Calculated properties

* Sn3SbTe2 [Immm, no. 71]: r2SCAN+rVV10 mass density 6.70 g/cc, energy relative to the most stable decomposition products 23 meV per atom, cohesive energy (E_coh) 3.20 eV per atom, Fermi-level density of states 0.42 per eV per atom
* YZrPd6 [P4/mmm, no. 123], (001) surface plane: r²SCAN specific surface energy 1.6 J m⁻²
* Cs2RbBaBi4O12 [P4/mmm, no. 123]: r2SCAN+rVV10 plasma frequency along the a axis 2.82 eV, intraband plasma frequency for b-axis polarisation 2.82 eV, ħω_p,c 2.04 eV, maximum plasma frequency over all directions 2.82 eV
* FePtSb6 [C2/m, no. 12], (010) surface plane, spin-unpolarized: r²SCAN specific surface energy 0.9 J m⁻²
* TaV3O6 [R3, no. 146]: r2SCAN+U enthalpy of formation -2.7 eV per atom
* ThOSe [P4/nmm, no. 129], temperature: 300: Boltzmann equation in r2SCAN+rVV10 average κ_lat (r2SCAN+vdW, 300 K) 8 W/(m K), smallest eigenvalue of the κ_L tensor at 300 K (r2SCAN-BTE) 4.87 W/(m K), κ_L anisotropy (max/min) at 300 K from the r²SCAN phonon BTE 1.97, mean relative phonon linewidth at 300 K (BTE, r2SCAN) 1.08 %, r2SCAN BTE coherent share of κ_lat at 300 K 1.42 %
* CuGeSiAs3 [Cc]: HSE06 net magnetic moment μ 0.0 μ_B/atom
* Cd2Te3I2Br2 [P21/m]: r2SCAN+D4 net magnetic moment μ 0.0 μ_B/atom
* V6O13 [Fmmm, no. 69]: r²SCAN (remark: the magnetic order is undecided) net magnetic moment μ 0.0 μ_B/atom
* NbNiTe5 [Cmcm, no. 63]: r2SCAN+rVV10 net magnetic moment μ 0.0 μ_B/atom
* SrTiO3 [R-3c, no. 167], (10-14) surface plane: r²SCAN ionization potential 6.5 eV [lab value: SrTiO3 (cubic perovskite, Pm-3m): ionisation energy 7.5 eV ((001) face, photoelectron spectroscopy)]
* Li5NbO5 [C2/m, no. 12]: Boltzmann equation in the hybrid HSE06 proportion of lattice thermal conductivity due to interband phonon tunnelling at 300 K (Boltzmann transport, HSE06) 23.32 %, ratio of maximum to minimum directional lattice thermal conductivity at 300 K from the Boltzmann transport equation with HSE06 2.32, LTC in the most thermally resistive direction at 300 K from the phonon Boltzmann equation at the HSE06 level 2.31 W/(m K), HSE06 mean relative line width of the phonon modes at 300 K from the Peierls-Boltzmann equation 6.71 %, orientationally averaged κ_ph at T = 300 K from the BTE with HSE06 force constants 3.41 W/(m K), orientation-averaged phonon thermal conductivity at 300 K for a crystallite size of 20 nm, calculated with the HSE06 hybrid functional 2.5 W/(m K)
* Cs2LuGaO4 [I-4, no. 82]: r2SCANh static dielectric constant ε_0 12
* CuGaSe2 [P-4m2, no. 115], temperature: 300: r²SCAN r2SCAN-BTE phonon thermal conductivity at 300 K, maximised over all directions 10.19 W/(m K), direction-averaged phonon thermal conductivity of the isotopically pure crystal at 300 K from the Boltzmann transport equation with r2SCAN 9.53 W/(m K), proportion of the scattering of heat-conducting phonons due to four-phonon processes at 300 K with the r²SCAN meta-GGA 14 %, κ-weighted median phonon MFP (r2SCAN, BTE, 300 K) 153.7 nm, κ_L along a at 300 K (BTE, r2SCAN) 10.19 W/(m K), b-axis lattice thermal conductivity at 300 K from the Boltzmann transport equation with r2SCAN 10.19 W/(m K)
* YCuS2 [P3m1, no. 156]: r²SCAN V/N 20 Å³ per atom [lab value: YCuS2 (Pnma): volume 21.06 Å³/atom (diffraction)]
* ZnPdIn2Te4 [I-42m]: HSE06 calculated smallest direct gap 0.08 eV
* Mo4ReN3 [P3m1, no. 156]: r²SCAN shear modulus 168 GPa, Young's modulus (Y) 435 GPa
* BaCa4Se5 [R-3m, no. 166]: r2SCAN+rVV10 net magnetic moment μ 0.0 μ_B/atom
* TbAlB4 [Pbam, no. 55]: phonons alone in r2SCAN, at 300 K electronic mean free path ℓ at T = 300 K calculated with r²SCAN 23.1 nm
* Fe3O2F4 [P4_2/mnm, no. 136]: r2SCAN+U bulk modulus K 142 GPa
* NaN5 [C2/c, no. 15], gap: HSE06, wavelength: 589, thickness: 500: r2SCAN+rVV10 with independent particles and HSE06's gap, at long wavelengths static refractive index in the independent-particle approximation 1.55, Δn(ω→0) in the IPA 0.273
* Hf2GaC [P63/mmc]: r²SCAN mass density 11.24 g/cc, energy relative to the most stable decomposition products 20 meV per atom, cohesive energy (E_coh) 6.69 eV per atom, Fermi-level density of states 0.25 per eV per atom
* Zr4Nb3VC4N4 [P4mm, no. 99]: r²SCAN mass density 7.15 g/cc, energy relative to the most stable decomposition products 40 meV per atom, cohesive energy (E_coh) 7.26 eV per atom, Fermi-level density of states 0.27 per eV per atom
* LuZrHgTl5 [P4/mmm]: r²SCAN V/N 24 Å³ per atom